tetragonal Si2C3 in I-4m2, no. 119, +2.4% uniaxial strain along [001] / HSE / theoretical band gap: 1.90 eV
cubic BaSrHfPbO6 in F-43m, no. 216 / GGA-PBEsol / theoretical band gap: 2.47 eV
rhombohedral ordered In0.75Ga0.25AlO3 in R3, no. 146, at 5 GPa / revPBE / theoretical band gap: 2.99 eV
molybdenum disulphide (MoS2), 2D slab / HSE / theoretical band gap: 2.20 eV
wurtzite zinc sulphide, +3% uniaxial strain along [1-100], other dimensions held / HSE06@PBE / theoretical band gap: 3.03 eV [experiment: unstrained ZnS (2H, P63mc): band gap 3.91 eV (2 K, gap at Gamma)]
hexagonal ZrNb2N3 in P-62m, no. 189 / optB88-vdW / theoretical band gap: 0.00 eV
monoclinic ordered Mg0.125Zn0.875O in Pm, no. 6 / GGA-PBE / theoretical band gap: 1.02 eV
HfSiO4 in Cmmm, -1.2% biaxial strain in the (100) plane / r²SCAN / theoretical band gap: 2.39 eV [experiment: unstrained HfSiO4 (amorphous): band gap 6.0 eV]
PbS in Cmcm / HSE06@PBE / theoretical band gap: 1.54 eV [experiment: PbS (Fm-3m): band gap 0.41 eV (direct)]
orthorhombic indium vanadate (InVO4) in Cmmm, no. 65, on the lattice of FeVO4 / vdW-DF-C09 / theoretical band gap: 0.94 eV
monoclinic Al5BP6 in Cm, no. 8 / HSE06@PBE / theoretical band gap: 1.94 eV
ordered Bi2S1.5Te1.5, 2D slab, +0.8% biaxial strain in its plane / GLLB-SC / theoretical band gap: 1.05 eV
trigonal lutetium oxyselenide (Lu2O2Se) in P-3m1, no. 164 / rSCAN / theoretical band gap: 2.51 eV
tetragonal Ca6CN2Te in P4/mmm, no. 123 / MS2 / theoretical band gap: 0.41 eV
In3GaS6 in R3, +1.5% uniaxial strain along [11-20] / GGA-PBE / theoretical band gap: 0.16 eV
hexagonal LiAgSn in P63/mmc, no. 194 / LDA (VWN) / theoretical band gap: 0.00 eV
MgSiSb2 in I-42d / AM05 / theoretical band gap: 0.93 eV
tetragonal PbCu2 in I4/mmm, no. 139, on the lattice of MgCu2 / GGA-PBEsol / theoretical band gap: 0.00 eV
FeNiH4 in Cmmm / HSEsol / theoretical band gap: 0.00 eV
α-germanium selenide / HSE / theoretical band gap: 1.43 eV [experiment: band gap 1.13 eV (single crystal, room-temperature absorption)]
Ga7CCl12 in R-3 / vdW-DF-cx / theoretical band gap: 0.00 eV
rhombohedral ordered Ge1.5Sn1.5N4 in R3, no. 146 / HSE06@PBE / theoretical band gap: 1.82 eV
tetragonal BaCu3Ga4 in P4/mmm, no. 123, +1.5% biaxial strain in the (001) plane / PW91 / theoretical band gap: 0.00 eV
Na2SeO3 in P321 / HSE06@PBE / theoretical band gap: 5.36 eV
Ba2ZrTiO6 in P4/mmm / GW (G0W0 from PBE) / theoretical band gap: 3.09 eV [experiment: Ba2ZrTiO6 (alloy, Pm-3m): band gap 3.3 eV (diffuse reflectance)]
rhombohedral ordered ScIn0.5Ga0.5Se3 in R3, no. 146, -2% biaxial strain in the (0001) plane / GLLB-SC / theoretical band gap: 0.99 eV
cubic strontium hafnate in Pm-3m, no. 221, at 9 GPa / GW (G0W0 from PBE) / theoretical band gap: 5.61 eV [experiment: SrHfO3 (cubic perovskite, Pm-3m) at ambient pressure: band gap 6.1 eV]
orthorhombic IrCo2NiAl4 in Pmmm, no. 47, -0.75% biaxial strain in the (001) plane / GGA-PBE / theoretical band gap: 0.00 eV
tetragonal SnWO5 in I4mm, no. 107 / revTPSS / theoretical band gap: 2.18 eV
HfZrGe2O8 in P422, +2.4% biaxial strain in the (001) plane / HSE06@PBE / theoretical band gap: 5.43 eV
cubic scandium nitride, +3% biaxial strain in the (001) plane, other dimensions held / TPSS / theoretical band gap: 0.00 eV [experiment: unstrained ScN (Fm-3m): band gap 0.9 eV]
trigonal Cu6S5Te in P3m1, no. 156 / GGA-PBE / theoretical band gap: 0.00 eV